DFT results

When Ga$_8$Ge$_2$As$_8$H$_9$Cl$_8$F (P3m1, trigonal) is calculated with r²SCAN with independent particles and HSE06's gap, the polarization-dependent absorption edge shift is 2.98 eV, the high-frequency dielectric constant ε$_∞$ in the independent-particle approximation is 5.50, the theoretical maximum solar cell efficiency for a film 500 nm thick is 26.3 % and the abs. coeff. (589 nm) is 1.59 per μm.

We ran r²SCAN+rVV10 with independent particles and HSE06's gap on RbBaTiNbO$_6$ (P4mm, tetragonal) and found that its polarization-dependent absorption edge shift is 0.47 eV, its high-frequency dielectric constant ε$_∞$ in the independent-particle approximation is 4.97, its theoretical maximum solar cell efficiency for a film 500 nm thick is 1.2 % and its abs. coeff. (589 nm) is 0.00 per μm.

When Sr$_3$Cu$_2$O$_6$ (Cmmm, orthorhombic) is calculated with r²SCAN with independent particles and HSE06's gap, the polarization-dependent absorption edge shift is 0.52 eV, the high-frequency dielectric constant ε$_∞$ in the independent-particle approximation is 5.13, the theoretical maximum solar cell efficiency for a film 500 nm thick is 15.4 % and the abs. coeff. (589 nm) is 0.00 per μm.

When Dy$_2$Se$_3$ (Pnma, orthorhombic) is calculated with r²SCAN with independent particles and G0W0's gap, the polarization-dependent absorption edge shift is 0.01 eV, the high-frequency dielectric constant ε$_∞$ in the independent-particle approximation is 7.62, the theoretical maximum solar cell efficiency for a film 500 nm thick is 14.3 % and the abs. coeff. (589 nm) is 1.00 per μm.

When InSe (R3m) is measured, the electronic permittivity is 7 (layered, along c, reflectivity). When 3R-InSe is calculated with r²SCAN+rVV10 with independent particles and HSE06's gap, the polarization-dependent absorption edge shift is 1.20 eV, the high-frequency dielectric constant ε$_∞$ in the independent-particle approximation is 7.59, the theoretical maximum solar cell efficiency for a film 500 nm thick is 27.6 % and the abs. coeff. (589 nm) is 2.60 per μm.

We ran r²SCAN with independent particles and HSE06's gap on KGaSe$_2$ (I-4m2, tetragonal) and found that its polarization-dependent absorption edge shift is 0.57 eV, its high-frequency dielectric constant ε$_∞$ in the independent-particle approximation is 5.40, its theoretical maximum solar cell efficiency for a film 500 nm thick is 10.3 % and its abs. coeff. (589 nm) is 0.00 per μm.

When Y$_3$Zr$_9$Pt$_9$Au$_3$Sb$_{16}$ (R3m, rhombohedral) is calculated with r²SCAN with independent particles and HSE06's gap, the polarization-dependent absorption edge shift is 0.01 eV, the high-frequency dielectric constant ε$_∞$ in the independent-particle approximation is 25.03, the theoretical maximum solar cell efficiency for a film 30 nm thick is 1.8 % and the abs. coeff. (589 nm) is 51.78 per μm.

We ran r²SCAN with independent particles and HSE06's gap on Ba$_{13}$GeO$_{14}$ (P2$_1$/m, monoclinic) (gap: HSE06, wavelength: 589, thickness: 500) and found that its polarization-dependent absorption edge shift is 1.90 eV, its abs. coeff. (589 nm) is 0.94 per μm, its theoretical maximum solar cell efficiency for a film 500 nm thick is 17.1 % and its high-frequency dielectric constant ε$_∞$ in the independent-particle approximation is 3.93.